1. orthorhombic Ta2Nb3CN4 (Amm2, No. 38): DFT (PBE) density of states N(E) averaged over approximately EF ± 0.2 eV 0.324 states/eV per atom
2. Sr3HfTi2O9 (P4/mmm), +1% biaxial strain in the (001) plane: DFT (PBE) strain energy 2.676 meV atom⁻¹, average in-plane stress (tensile positive) 3.411 GPa
3. tetragonal Rb2PbCdBr6 (rubidium lead cadmium bromide) (P4/mmm, No. 123): PET-MAD-S 1.6 (machine-learned potential) (remark: without LO-TO splitting) ω_max(Γ) 172 cm⁻¹
4. W3Ag (P2/m): DFT (PBEsol) density of states N(E) averaged over approximately EF ± 0.2 eV 0.722 states/eV per atom
5. orthorhombic Si3GeO8 (Pmmm, No. 47): HSE06@PBE theoretical Eg^dir 6.119 eV
6. tetragonal PbGeTi2O6 (P4/mmm, No. 123), at p = 20 GPa: DFT (PBEsol) unit-cell edge length a 3.773 Å, length of lattice vector c 7.534 Å, D_calc 7.302 g/cm3, mean nearest-neighbour (NN) spacing 2.029 Å, distance from lead to the closest atom in its first coordination shell 2.668 Å, d_max from Pb to its first coordination shell 2.716 Å
7. orthorhombic Mn2PbO4 (manganese lead oxide) (Ama2, No. 40): PBE+U theoretical gap between occupied and unoccupied bands at the sampled k-points (may overestimate the band gap, reported as 0 below 0.1 eV) 0.00 eV
8. CeRhCd2In3 (P-4m2): MACE-MPA-0 (machine-learned potential) E_form -0.33 eV per atom
9. monoclinic Ge2Bi2Te5 (Cm, No. 8), ε_biax = +2% in the (100) plane: PBE0@PBE (remark: doubtful: the step to a band edge, which was taken from another method's bands, may not hold here) theoretical energy gap 1.25 eV
10. MgCd2Zn3O6 (Cm), at 5 GPa: r2SCAN meta-GGA atomic volume 12.8 Å3/atom
11. rhombohedral Sc2ZnO4 (scandium zinc oxide) (R3m, No. 160): rigid-ion Morse (force field) min. optical phonon freq. at Γ (imag. as negative) 117.6 cm⁻¹
12. rhombohedral CdMgSSe (R3m, No. 160): MACE-MPA-0+D3(BJ) (machine-learned potential) C44 12.01 GPa
13. CrB-type vanadium monoboride (Cmcm, No. 63): DFT (PBE) theoretical energy gap 0.00 eV; vs experimental value: band gap = 0 eV (metallic, no gap)
14. Mo2SSe3, isolated sheet, uniaxially strained by -3% along a shortest lattice vector: HSE06@PBE (remark: doubtful) IP 5.33 eV
15. willemite-II Si3N4 (I-43d), at 16 GPa: WC (remark: without LO-TO splitting) ω_max(Γ) 990 cm⁻¹; vs experimental value: Si3N4 (beta, P63/m) at ambient pressure: highest zone-centre phonon = 1045 cm⁻¹ (ceramic, 300 K, micro-Raman)
16. orthorhombic HfMoCo2Si2 (hafnium molybdenum cobalt silicide) (Pmc21, No. 26), ε_biax = -0.75% in the (001) plane: DFT (PBE) density of states N(E) averaged over approximately EF ± 0.4 eV 0.566 states/eV per atom, strain energy 1.847 meV atom⁻¹, average in-plane stress (tensile positive) -2.902 GPa
17. MoPtSe4 (P2/m): DFT (PBE) density of states N(E) averaged over approximately EF ± 0.2 eV 0.635 states/eV per atom
18. monoclinic Li2NiTiS4 (lithium nickel titanium sulfide) (P2/m, No. 10), [001] axis strained uniaxially by +2%: PET-OMat-S (machine-learned potential) strain energy 1.304 meV atom⁻¹, uniaxial stress (tension positive) 1.310 GPa
19. Ta2Nb2TeSe7, isolated sheet: DFT (PBEsol) density of states N(E) averaged over approximately EF ± 0.2 eV 0.636 states/eV per atom
20. cubic Hf3VN4 (hafnium vanadium nitride) (Pm-3m, No. 221), at the lattice parameters of Hf3TiN4: DFT (PBEsol) (remark: doubtful: the run may have ended in a false, metastable or unconverged electronic or spin state) total magnetic moment per atom 0.00 Bohr magnetons per atom
21. W2BSi (P-6m2): DFT (PBEsol) C13 199.7 GPa, C33 496.5 GPa, C44 204.8 GPa, Poisson's ratio (Hill) 0.352
22. Pb2SnTiO6 (P4mm): r2SCAN+rVV10 electron effective mass 0.49 mₑ
23. Ni2AuSn (P42/mmc): MACE-MPA-0 (machine-learned potential) VRH shear modulus G 32.04 GPa, E_Hill 89.45 GPa, ω_max(Γ) of the simulation cell 195.8 cm⁻¹, total energy with respect to the Fm-3m-ordered phase 58.00 meV atom⁻¹
24. orthorhombic intermetallic Fe2Co3Ni3 (Pmc21, No. 26): MACE-MPA-0 (machine-learned potential) atomic volume 11.2 Å3/atom
25. monoclinic Sc5Al2Sb7 (scandium aluminum antimonide) (C2/m, No. 12): SevenNet-l3i5 (machine-learned potential) E_form -0.62 eV per atom
26. PbPt2O3 (Cmmm): DFT-LDA atomic volume 14.5 Å3/atom
27. orthorhombic W2Co2CS (Pmn21, No. 31), [010] axis strained uniaxially by +3%: PW91 density of states N(E) averaged over approximately EF ± 0.4 eV 0.580 states/eV per atom
28. Sn3Si7 (R3m), +1% uniaxial strain along [11-20]: DFT (PBEsol) average lateral strain -0.268 %
29. monoclinic Si3C2Ge (Cm, No. 8), at p = 9 GPa: DFT (PBEsol) d_max from Si to its first coordination shell 2.416 Å, volumetric strain -11.09 %
30. rhombohedral InGaAl2O6 (indium gallium aluminum oxide) (R3, No. 146): MACE-MPA-0 (machine-learned potential) C44 82.22 GPa, Poisson's ratio (Hill) 0.291, longitudinal acoustic velocity (polycrystalline average) 7.629 km s⁻¹, shear sound speed (polycrystalline) 4.142 km s⁻¹, elastic Debye temperature θD 637.6 K
31. monoclinic Na2IrO3 (sodium iridate) (C2/m, No. 12), [010] axis strained uniaxially by -2.4%: SevenNet-0 (machine-learned potential) atomic volume 11.7 Å3/atom
32. tetragonal InGa3Al2N6 (indium gallium aluminum nitride) (P-4m2, No. 115): DFT (PBE) atomic volume 12.0 Å3/atom